Simulation summary

ordered In₀.₅Ga₀.₂₅Al₀.₂₅P [Cm, #8] by CHGNet 0.3.0 (machine-learned potential) => volume per atom 23 Å³ per atom
ScTaO₄ [C2/c, #15] by PET-OMAD-S (machine-learned potential) => bulk modulus K 162 GPa
Hg₂MgZn₃Se₆ [Cc, #9] by r²SCAN (remark: doubtful: it includes the strain energy of another functional's geometry) => E_form -0.8 eV atom⁻¹
WSSe [P-6m2, #187], -3% biaxial strain in the (0001) plane by SevenNet-0+D3(BJ) (machine-learned potential) => strain energy Es 26.75 meV atom⁻¹, mean in-plane stress σ∥ (positive = tensile) -7.713 GPa
ordered Ga₀.₅Al₀.₅N [Pmc2₁, #26] by r²SCAN => ε∞ (isotropic average) 4.760, long-wavelength refractive index n∞ averaged over polarisation directions 2.182; vs measured: Ga0.5Al0.5N (alloy, P63mc): electronic permittivity = 4.4 (film, in the basal plane, infrared ellipsometry)
KBaTiBiO6 [F-43m], at 12 GPa by GLLB-SC (remark: doubtful) => hole eff. mass (directional harmonic avg.) 1.364 m0
Au₂AgIn₃Sn₆ [Cm, #8] by GGA-PBEsol => volume per atom 24 Å³ per atom
Al3NP2 [P3m1] by HSE => calculated bandgap 0.8 eV
Mo₆RuNi [Pm-3, #200], -1.5% uniaxial strain along [001] by LDA => electronic DOS in a window of about ±0.2 eV centered on the Fermi energy 1.277 states/eV per atom
ordered Ge₀.₂₅Si₀.₇₅ [R3m, #160] by GFN1-xTB (tight binding) => volume per atom 23 Å³ per atom
La₂MnAlO₆ [P4/mmm, #123], at 4 GPa by GGA-PBEsol => unit-cell parameter a 3.791 Å, unit-cell parameter c 7.522 Å, crystallographic density Dx 6.999 g/cc, mean nearest-neighbour distance 2.036 Å, shortest Mn nearest-neighbour distance 1.896 Å, d_max from Mn to its first coordination shell 1.911 Å
β-Si₃N₄ by rVV10 (remark: doubtful: it includes the strain energy of another functional's geometry) => E_form -1.1 eV atom⁻¹; vs measured: formation enthalpy = -828 kJ/mol (powder, 298.15 K, fluorine combustion calorimetry)
MgCoO₂ [Pmc2₁, #26], -0.75% biaxial strain in the (001) plane by PET-OMat-S (machine-learned potential) => volume per atom 12 Å³ per atom
Si₂O₃H₂ [R-3, #148] by r2SCAN+D3(BJ) => hole eff. mass (directional harmonic avg.) 5.691 m0
ordered Si₀.₁₂₅Ge₀.₈₇₅ [Pmm2, #25] by MACE-MPA-0 (machine-learned potential) (remark: without LO-TO splitting) => highest phonon wavenumber at q = 0 (without LO–TO splitting) 346 1/cm
CoF₂ [P4₂/mnm, #136] by PET-OMat-S (machine-learned potential) => bulk modulus K 97 GPa; vs measured: bulk modulus = 102 GPa
ordered W₀.₅Mo₀.₅Se₀.₂₅Te₁.₇₅ [P3m1, #156], -2% biaxial strain in the (0001) plane by optB88-vdW => calculated bandgap 0.5 eV
ZnSn₃O₄ [P4mm, #99], at 4.5 GPa by rVV10 => volume per atom 16 Å³ per atom
PbSnBr₂I₂ [Pm, #6], +2.4% biaxial strain in the (001) plane, other dimensions held by rev-vdW-DF2 (remark: doubtful) => hole eff. mass (directional harmonic avg.) 2.027 m0
Cd₃Zn₃S₅Se [P3m1, #156], +1% uniaxial strain along [11-20] by LDA => calculated smallest direct gap 1.010 eV
AuMnSb [I-4m2, #119] by LAK => E_form -0.2 eV atom⁻¹
CsInSeTe [Fmmm, #69] by RPBE => hole eff. mass (directional harmonic avg.) 0.618 m0
SrEuMg₄Sb₄ [P2/m, #10] by GGA-PBEsol => net magnetic moment μ 0.7 μB per atom
rock salt BaS by GGA-PBEsol => ε∞ (isotropic average) 5.003; vs measured: electronic permittivity = 4.64 (rock-salt)